hybrid DFT (HSE06) gives Al3 Ni1 Pt2 [Ibam] a calculated bandgap energy of 0.00 eV. evGW0@PBEsol gives InGa4PAs4 [R3m] (at 6 GPa) a calculated bandgap energy of 1.37 eV. In the lab, unstrained PtAl (cubic chiral B20 (FeSi type), P213) shows a band gap of 0 eV (metallic, no gap). HSEsol predicts that B20 PtAl [P2_13] (under uniaxial strain of +1% in the [110] direction) has a calculated bandgap energy of 0.00 eV. HSE06+D3(BJ) gives C29H23OP [Cc] a calculated bandgap energy of 4.47 eV. In the lab, unstrained Li3VO4 (Pmn21) shows an optical gap of 3.87 eV (single crystal, UV-visible transmission edge). GW (G₀W₀@r2SCAN) gives Li3VO4 [I4/mmm] (on the lattice of Li3NbO4) a calculated bandgap energy of 1.42 eV. r2SCAN+D3(BJ) gives Br6 C1 Ga4 O1 [R3m] (under 1 GPa pressure) a calculated bandgap energy of 2.44 eV. DD-r2SCANH predicts that RbCl3 [R-3m] (on the lattice of KCl3) has a calculated bandgap energy of 5.97 eV. HSE06+D3 gives In2Ga4Te5Se [Cm] a calculated bandgap energy of 1.56 eV. Experiment gives unstrained Sr2TiO4 (K2MgF4-type layered perovskite, I4/mmm) a band gap of 3.46 eV (powder, diffuse reflectance spectroscopy). r2SCANh gives Ruddlesden-Popper Sr2TiO4 [I4/mmm] (+0.5% biaxial strain in the (001) plane) a calculated bandgap energy of 3.21 eV. HSEsol gives Co3NiAl2 [Cm] a calculated bandgap energy of 0.00 eV. DFT-LDA gives VPt3 [I4/mmm] (on the lattice of VAg3) a calculated bandgap energy of 0.00 eV. DFT (r2SCAN) predicts that As1 C2 In1 Ta4 [P-6m2] has a calculated bandgap energy of 0.00 eV.